- zinc metavanadate (Pbcn): r2SCAN+U net magnetic moment μ 0.0 μB per atom
- Na₂In₂SiS₆ (Cc): r2SCAN+rVV10 formation energy -1.0 eV per atom
- Ni₅Pd₂ (Ibam): r2SCAN ρ 9.87 g cm⁻³, signed distance to the hull of all other phases (positive above) 113 meV atom⁻¹, E_coh 4.39 eV per atom, D(EF) 1.08 per eV per atom
- AgTa3O8 (Ibam), neutral O vacancy: r2SCAN (remark: unsure) change in total cell magnetization due to one vacancy 0.00 Bohr magnetons
- ZrPtSi (Pnma): r2SCAN ρ 10.64 g cm⁻³, signed distance to the hull of all other phases (positive above) -119 meV atom⁻¹, E_coh 6.57 eV per atom, D(EF) 0.08 per eV per atom
- spinel CuInSnS₄ (Imma): HSE06 theoretical Eg (direct) 1.50 eV, theoretical band-gap energy (incl. SOC) 1.31 eV; vs measured: CuInSnS4 (I-4): band gap 1.4 eV (nanostructure, UV-vis absorption); CuInSnS4 (alloy, Fd-3m): band gap 1.52 eV (UV-vis-NIR spectroscopy)
- ZnMoTeO₆ (P2₁2₁2): a fit to the RPA's screening (on r2SCAN's bands) inverse screening length μ 1.37 Å⁻¹
- α-zinc pyrovanadate(111̄) surface: r2SCAN r2SCAN molecular adsorption energy of H₂ -0.09 eV
- TiSnO₄(100) surface (Cmmm), slab: large: the study of adsorption in HSE06 (starting from r2SCAN+rVV10's structures) E_ads(H) from HSE06 -1.23 eV
- Sc₇InAl₂₄N₃₂ (Cmm2): r2SCANh theoretical bandgap energy 4.1 eV
- Zr7GeO16 (P1): r2SCAN bulk elastic modulus 193 GPa
- Mn₂Ge (Pnma): r2SCAN modulus of rigidity 39 GPa, Young's modulus 98 GPa